Simulation summary

DFT-LDA run on TaW2Co (Fm-3m) (remark: not the ground state) finished: computed band gap = 0.0 eV
RS-DDH run on tetragonal AlB4N5 (I-4m2), -0.5% isotropic strain within the (100) plane finished: computed band gap = 5.3 eV
DFT-LDA run on trigonal PtTaS3Se (P3m1) finished: computed band gap = 0.0 eV
hybrid DFT (HSE06) run on Y4SeO2 (R-3m), -0.5% biaxial strain in the (11-20) plane finished: computed band gap = 0.0 eV
HSE06+D3 run on trigonal Sb4S3Se2Te (P3m1) finished: computed band gap = 0.7 eV
HSEsol run on AgCu2I4 (P-42m) finished: computed band gap = 0.0 eV
hybrid DFT (HSE06) run on monoclinic Au2Li2SeS (C2/m) finished: computed band gap = 1.8 eV
DFT (r2SCAN) run on WC-type zirconium monotelluride finished: computed band gap = 0.0 eV
DFT (PBEsol) run on 1T-palladium diselenide finished: computed band gap = 0.0 eV [experiment: PdSe2 (distorted pyrite-type orthorhombic, Pbca): band gap 0.4 eV]
DFT (PBEsol) run on trigonal Pd2SmLiP2 (P-3m1), constrained to the LiSmCu2P2 lattice finished: computed band gap = 0.0 eV
hybrid DFT (HSE06) run on tetragonal Rb2O8IBr (I-4m2), at 5 GPa finished: computed band gap = 4.7 eV
MS-PBEl run on triclinic Al2InB2As5 (P1), P1 atomic arrangement with 63% mixed pairs finished: computed band gap = 0.8 eV
vdW-DF2 run on trigonal InSb4Te7 (P-3m1) finished: computed band gap = 0.0 eV
vdW-DF run on In5N3Sb2 (R3m) finished: computed band gap = 0.0 eV
hybrid DFT (HSE06) run on Cu2InAlO4 (P2/m) finished: computed band gap = 2.5 eV
DFT (r2SCAN) run on rhombohedral Al2In3P5 (R3m) finished: computed band gap = 1.6 eV [experiment: Al2In3P5 (alloy, P63mc): band gap 2.23 eV (nanostructure, 300 K, photoluminescence)]
hybrid DFT (HSE06) run on hexagonal In3Pd2Gd (P6/mmm) finished: computed band gap = 0.0 eV
HSE12 run on trigonal Al2GaAs3 (P3m1) finished: computed band gap = 2.2 eV
DFT (r2SCAN) run on Y3Cu4Ge4 (Immm), +3% uniaxial strain along [001], other dimensions held finished: computed band gap = 0.0 eV
HSE06+D3 run on C6F15P (R-3), at 3 GPa finished: computed band gap = 6.2 eV
BLYP run on In2O6BrCl (R3m) finished: computed band gap = 2.4 eV
DFT (PBEsol) run on tetragonal holmium polonide (I4/mmm), +3% isotropic strain within the (001) plane finished: computed band gap = 0.0 eV
HISS+SOC run on tetragonal NiV5Si2 (P-4m2) finished: computed band gap = 0.0 eV
DFT (PBEsol) run on trigonal Cd3Mn9CN2 (P-3m1) finished: computed band gap = 0.0 eV
HSE03 run on rhombohedral GaRuCl6 (R-3) finished: computed band gap = 1.4 eV
TASK run on hexagonal ZnNaAs (P63/mmc) finished: computed band gap = 1.8 eV
GAM run on SC16 gallium monoarsenide finished: computed band gap = 0.0 eV [experiment: GaAs (zincblende, F-43m): band gap 1.42 eV (297 K, earlier measurement quoted from literature)]
B1WC run on rhombohedral SiBiTe3 (R-3) finished: computed band gap = 1.4 eV [experiment: band gap 0.25 eV (infrared absorption edge)]
LDA+U run on orthorhombic CaTiO3 (Pnma) finished: computed band gap = 2.7 eV [experiment: band gap 3.4 eV (single crystal)]
hybrid DFT (HSE06) run on cubic cesium silicofluoride (Fm-3m), +2% (111) biaxial strain, out-of-plane dimension fixed finished: computed band gap = 8.9 eV
DSH run on C2F6Br5SeTa (Cmc21) finished: computed band gap = 4.8 eV
DFT (PBEsol) run on orthorhombic AlZn5Ag2 (Pbam), +2% isotropic strain within the (010) plane finished: computed band gap = 0.0 eV